First-principles data

According to LDA, C5NbSi3Ti (P3m1) has a DOS within ~0.2 eV of EF of 0.419 states/eV per atom.
At the HSE06 level, Sb2SeY3 (P-3m1) (remark: doubtful: it includes the strain energy of another functional's geometry) shows a heat of formation of -1.61 eV per atom.
At the PBEsol+SOC level, Rh2PdAl (I4/mmm) (on the lattice of Rh2PdSn) shows a calculated electronic band gap of 0.00 eV.
According to PET-OMat-S (machine-learned potential), KRuSe2 (R3m) has an elastic tensor component C44 of 21.24 GPa, a Poisson's ratio (Hill) of 0.324, a longitudinal acoustic velocity (polycrystalline average) of 3.850 km s⁻¹, an aggregate shear-wave velocity VS of 1.964 km s⁻¹ and a Debye temperature from elastic constants of 228.2 K.
At the HISS+SOC level, As2LaNiPd (F222) shows a calculated electronic band gap of 0.00 eV.
At the r2SCAN level, A15-type GeV3 (-1.5% uniaxial strain along [001], other dimensions held) shows a DOS within ~0.2 eV of EF of 1.355 states/eV per atom, a strain energy per atom of 2.134 meV atom⁻¹ and a uniaxial stress (tension positive) of -4.190 GPa.
At the r2SCAN level, La5Si (Cmmm) shows a heat of formation of -0.18 eV per atom.
At the r2SCAN level, Pb3Sn3Se2Te4 (C2/m) (+3% biaxial strain in the (010) plane, other dimensions held) shows a mean NN distance of 3.068 Å, a min. Se–1NN distance of 2.885 Å and a maximum distance from Se to its first-shell neighbors of 3.412 Å.
At the HSE06 level, Ca2MgPd2 (C2/m) shows a calculated electronic band gap of 0.00 eV.
According to PBEsol, ordered AgBr0.2I0.8 (I4/mmm) has an average volume per atom of 26.1 Å3/atom.
At the PBEsol level, CaO3 (Aea2) shows a directional harmonic mean hole mass ⟨1/mh*⟩⁻¹ of 1.924 m0, a shear modulus (VRH average) of 26.79 GPa, a Young's modulus (Voigt–Reuss–Hill average) of 72.17 GPa, a Poisson's ratio (Hill) of 0.347 and a longitudinal acoustic velocity (polycrystalline average) of 6.118 km s⁻¹.
At the r2SCAN level, NaNbS2 (P-6m2) shows a heat of formation of -1.43 eV per atom.
At the SCAN level, Al3Au2Ba (P6/mmm) (remark: doubtful: it includes the strain energy of another functional's geometry) shows a heat of formation of -0.68 eV per atom.
At the Stillinger-Weber (force field) level, Cd3STe3Zn (R3m) (-3% biaxial strain in the (11-20) plane) shows a strain energy per atom of 15.64 meV atom⁻¹ and an avg. in-plane stress (+ = tension) of -2.858 GPa.
According to rev-vdW-DF2, Ag2AsAuSe4 (I-4) has a calculated electronic band gap of 0.00 eV.
At the PET-OMAD-S+D3(BJ) (machine-learned potential) level, Ge2N4Zr (R3m) shows a compression modulus of 203 GPa.
According to PBEsol, Au2Cu2SbSn (I4mm) (remark: without LO-TO splitting) has a highest optical phonon frequency at Γ of 184 cm⁻¹.
According to WC+SOC, tetragonal YC2 (I4/mmm) (+2% biaxial strain in the (001) plane) has a DOS within ~0.2 eV of EF of 0.266 states/eV per atom and an avg. Fermi velocity vF of 9.099 10⁵ m/s.
According to r2SCAN, AsBiMg2P2 (P1) has an average volume per atom of 24.6 Å3/atom.
At the PBEsol level, NbTi5 (P-62m) shows an average volume per atom of 16.9 Å3/atom.
At the HSEsol level, Al4As3N (Amm2) (remark: without LO-TO splitting) shows a highest optical phonon frequency at Γ of 570 cm⁻¹.
According to MACE-MPA-0 (machine-learned potential), N2ScZr2 (Immm) (remark: without LO-TO splitting) has a highest optical phonon frequency at Γ of 470 cm⁻¹.
At the MACE-MPA-0+D3(BJ) (machine-learned potential) level, diphosphorus triselenide (P-3m1) (remark: without LO-TO splitting) shows a highest optical phonon frequency at Γ of 347 cm⁻¹.
According to r2SCAN, AsRbS2 (Cc) (+2% biaxial strain in the (010) plane, other dimensions held) has an εs of 7.5.
According to PBEsol, Al5As7Ga2 (R3m) has a lowest zone-center optical phonon frequency (negative if imaginary) of 36.54 cm⁻¹.
According to r2SCAN, Hf2O (Pnnm) has an electrical resistivity at 300 K of 26.3 μΩ-cm.
At the mBEEF level, Al2Ta (P4/nmm) shows an average volume per atom of 17.2 Å3/atom.
When unstrained KS2Sb (C2/c) is measured, the band gap is 1.67 eV (polycrystal, 300 K, database entry flagged as not calculated). According to HSE06, KS2Sb (C2/c) (-1.5% uniaxial strain along [010]) has a calculated electronic band gap of 2.28 eV.
According to SCAN+rVV10, AuCd4 (I4/mmm) has a DOS within ~0.2 eV of EF of 0.260 states/eV per atom.
At the rVV10 level, SnMoS3Te (P3m1) (remark: without LO-TO splitting) shows a highest optical phonon frequency at Γ of 405 cm⁻¹.
According to vdW-DF-cx, CLu2S (P6_3/mmc) has a heat of formation of -1.50 eV per atom.
According to HSE06, AlAs3Ga3P (R3m) has an average volume per atom of 22.3 Å3/atom.